When Al3P2As (P3m1) is calculated with GFN1-xTB (tight binding), the volume is 21.5 Å³/atom.
We ran DFT-PBEsol on AgAl3 intermetallic (C2/m) (+0.8% biaxial strain in the (001) plane) and found that its volume is 16.4 Å³/atom.
We ran DFT-PBE on titanium dioxide(B) and found that its volume is 12.2 Å³/atom. In experiments on TiO2 (P42/mnm), the volume is 10.39 Å³/atom (diffraction).
When copper zinc sulfide (CuZnS2) (C2/m) is calculated with PET-OMAD-S (machine-learned potential), the volume is 16.1 Å³/atom.
We ran EAM (force field) on Co4Al3Fe intermetallic (P4/mmm) (+1% biaxial strain in the (100) plane) and found that its volume is 12.7 Å³/atom.
When alpha-tin (Fd-3m) is calculated with CHGNet 0.3.0 (machine-learned potential), the volume is 36.9 Å³/atom. Experimentally, it has a volume of 34.19 Å³/atom (diffraction).
When GeSi7 (R3) is calculated with PET-OMat-S (machine-learned potential), the volume is 18.8 Å³/atom.
When PtAl2 (I4/mcm) is calculated with DFT (LDA), the volume is 15.8 Å³/atom. As measured, PtAl2 (Fm-3m) has a volume of 17.20 Å³/atom (diffraction).
We ran DFT-PBE on TiVGe2 (R-3m) and found that its volume is 16.6 Å³/atom.
When tantalum vanadium nitride (Ta5VN6) (P-6) (+0.5% uniaxial strain along [1-100]) is calculated with DFT-r2SCAN, the volume is 11.1 Å³/atom.
When stannite-type copper zinc germanium selenide (at 4 GPa) is calculated with DFT-r2SCAN, the volume is 20.7 Å³/atom. In experiments on Cu2ZnGeSe4 (I-42m) at ambient pressure, the volume is 21.73 Å³/atom (diffraction).
When Ti3C2Ge (P63/mmc) (-0.8% biaxial strain in the (0001) plane) is calculated with DFT-PBEsol, the volume is 11.9 Å³/atom.
When SiGa (I-4m2) is calculated with AM05, the volume is 16.5 Å³/atom.
We ran MACE-MPA-0 (machine-learned potential) on GdHgPb intermetallic (P63/mmc) and found that its volume is 27.4 Å³/atom.
We ran DFT-PBEsol on ruthenium cobalt silicide (RuCoSi2) (P4/mmm) (+1.5% biaxial strain in the (001) plane) and found that its volume is 11.7 Å³/atom.
When lead germanide (Pb5Ge11) (P3m1) is calculated with PET-OMat-S (machine-learned potential), the volume is 29.9 Å³/atom.
When FeCo intermetallic (P-6m2) is calculated with SevenNet-l3i5 (machine-learned potential), the volume is 11.0 Å³/atom. In experiments on FeCo (Pm-3m), the volume is 11.66 Å³/atom (diffraction).
When tetragonal ruthenium sesquisilicide is calculated with PET-MAD-S 1.6 (machine-learned potential), the volume is 13.8 Å³/atom. As measured, it has a volume of 13.47 Å³/atom (diffraction).
We ran DFT-PBE on B1 scandium nitride and found that its volume is 11.5 Å³/atom. When it is measured, the volume is 10.94 Å³/atom (diffraction).
When ordered SnSe1.25S0.75 (Cm) (+1% biaxial strain in the (010) plane) is calculated with PET-MAD-S 1.6 (machine-learned potential), the volume is 26.1 Å³/atom.
We ran DFT (LDA) on scandium indium nitride (Sc2InN3) (P-3m1) (-1% uniaxial strain along [0001]) and found that its volume is 11.2 Å³/atom.
When Ga2Al2SnO8 (C2/m) is calculated with SevenNet-0 (machine-learned potential), the volume is 11.3 Å³/atom.
We ran DFT-PBE on tantalum niobium carbide (TaNb2C3) (P-6m2) and found that its volume is 13.3 Å³/atom.
We ran PET-MAD-S 1.6 (machine-learned potential) on WNbSi4 (C2/m) and found that its volume is 13.9 Å³/atom.
We ran MACE-MPA-0 (machine-learned potential) on Co2PBr (P-6m2) and found that its volume is 15.2 Å³/atom.
When Co2Ni2GeSi3 (Pm) is calculated with PET-OMat-S (machine-learned potential), the volume is 12.3 Å³/atom.
We ran SevenNet-l3i5 (machine-learned potential) on nickel silicide (Ni2Si3) (P-3m1) and found that its volume is 12.2 Å³/atom.
We ran EAM (force field) on CoFe2Ni (Cmmm) and found that its volume is 11.4 Å³/atom.
We ran PET-MAD-S 1.6 (machine-learned potential) on GaBNSb (Pmm2) and found that its volume is 17.6 Å³/atom.
We ran DFT-PBE on W4MoCAs4 (P3m1) (-2.25% biaxial strain in the (11-20) plane) and found that its volume is 14.7 Å³/atom.
We ran DFT-r2SCAN on SiGe7 (P-43m) and found that its volume is 22.5 Å³/atom.
We ran DFT (LDA) on ordered In0.5Ga0.5Se (R3m) (+2% biaxial strain in the (0001) plane) and found that its volume is 26.4 Å³/atom.